We ran rev-vdW-DF2 on trigonal AlHBrI (P-3m1, #164) and found that its formation energy is -0.3 eV per atom.
We ran HSEsol on monoclinic Sr2MnO3 (C2/c, #15) (remark: not the ground state) and found that its largest local spin magnetic moment μ_spin is 4.360 μ_B.
We ran r²SCAN+D3(BJ) on orthorhombic AgF2 (Immm, #71) and found that its lattice parameter a is 3.412 Å, its unit-cell edge length b is 4.443 Å, its unit-cell parameter c is 5.438 Å, its theoretical density is 5.877 g/cm^3, its mean distance to the closest neighbouring atom is 2.119 Å and its smallest first-neighbour distance of silver is 2.119 Å. In the lab, AgF2 (Pbca) shows a density of 5.942 g/cm³ (293 K).
When tetragonal Sr2HfPbSe6 (P4mm, #99) is calculated with optPBE-vdW, the mean atomic volume is 32 Å³/atom.
When orthorhombic Na4Si3Ge (Pmm2, #25) is calculated with DFT-PBEsol, the N(E) within ~0.2 eV of E_F is 0.268 states/eV per atom.
When In2Al5P3As4 (R3m) is calculated with DFT-r2SCAN, the computed bandgap energy is 1.2 eV.
We ran PET-OMat-S (machine-learned potential) on rhombohedral CoAgAl6 (R-3, #148) and found that its formation energy is 0.1 eV per atom.
We ran AM05 on monoclinic K4Pt2Te3Se (Cm, #8) and found that its direction-averaged hole mass m_h (harmonic mean) is 1.464 m_e.
When cubic CoPt3 (Pm-3m, #221) is calculated with AM05, the N(E) within ~0.2 eV of E_F is 1.338 states/eV per atom, the average v_F is 3.195 10⁵ m/s, the spin polarization near the Fermi level is -44.52 %, the polycrystalline shear modulus in the Voigt-Reuss-Hill approximation is 109.0 GPa, the Hill Young's modulus E_H is 288.1 GPa and the elastic stiffness coefficient c11 is 373.4 GPa. When it is measured, the C11 is 297 GPa (L12 ordered (Cu3Au type), single crystal, 300 K, inelastic neutron scattering).
When C12H12F4CuN2 (P-1) is calculated with PBEsol+DMFT, the computed bandgap energy is 2.3 eV.
We ran DFT-PBEsol on cubic VCrFe4 (F-43m, #216) (remark: doubtful) and found that its bulk modulus B is 201 GPa.
We ran PET-MAD-S 1.6 (machine-learned potential) on Cd3ZnS2Te2 (R3m) (-1% biaxial strain in the (0001) plane) and found that its mean atomic volume is 28 Å³/atom.
We ran SevenNet-0+D3(BJ) (machine-learned potential) on trigonal HfSn4S4Se6 (P3m1, #156) (ε_biax = +2% in the (0001) plane) and found that its ΔE vs. the undeformed cell is 5.917 meV/atom and its average in-plane stress (tensile positive) is 2.091 GPa.
We ran DFT-PBEsol on monoclinic NiPd3Ge4 (Pm, #6) and found that its N(E) within ~0.2 eV of E_F is 0.285 states/eV per atom.
When cubic NiRu (Pm-3m, #221) (lattice parameters set to NiFe values) is calculated with DFT (LDA), the magnetization M is 0.0 Bohr magnetons per atom.
We ran DFT (LDA) on tetragonal Ba2RuMgN (P4/mmm, #123) and found that its N(E) within ~0.2 eV of E_F is 0.594 states/eV per atom.
When tetragonal Ti3Co2Cu2 (I4/mmm, #139) is calculated with EAM (force field), the mean atomic volume is 14 Å³/atom.
When orthorhombic MnB4 (Pnnm, #58) is calculated with DFT-PBEsol, the lattice parameter a is 4.572 Å, the unit-cell edge length b is 5.338 Å, the unit-cell parameter c is 2.920 Å, the theoretical density is 4.574 g/cm^3, the mean distance to the closest neighbouring atom is 1.770 Å and the smallest first-neighbour distance of boron is 1.712 Å. Experiment gives MnB4 (C2/m) a density of 4.45 g/cm³ (X-ray density).
We ran DFT-r2SCAN on IrMgIn3 (Pm-3m) (on the lattice of CoMgIn3) and found that its N(E) within ~0.2 eV of E_F is 0.397 states/eV per atom.
When triclinic ScSeCl7 (P1, #1) is calculated with PET-MAD-S 1.6+D3(BJ) (machine-learned potential), the bulk modulus B is 11 GPa.
When 1T-VTe2 (P-3m1, #164) (non-spin-polarized) is calculated with rev-vdW-DF2, the mean atomic volume is 25 Å³/atom. Experiment gives VTe2 (C2/m) a volume of 24.47 Å³/atom (diffraction).
When rhombohedral Bi3SbTe6 (R-3m, #166) is calculated with rev-vdW-DF2, the computed lowest direct bandgap is 0.178 eV.
We ran r²SCAN+D3(BJ) on trigonal ScSb5Te9 (P3m1, #156) and found that its elastic stiffness coefficient c13 is 17.44 GPa, its elastic stiffness coefficient c33 is 35.77 GPa, its elastic stiffness coefficient c44 is 18.93 GPa and its Poisson's ratio (Hill) is 0.235.
When orthorhombic CrNi3As2 (Ibam, #72) is calculated with PET-OMat-S (machine-learned potential) (remark: without LO-TO splitting), the highest Γ-point phonon frequency is 312 cm^-1.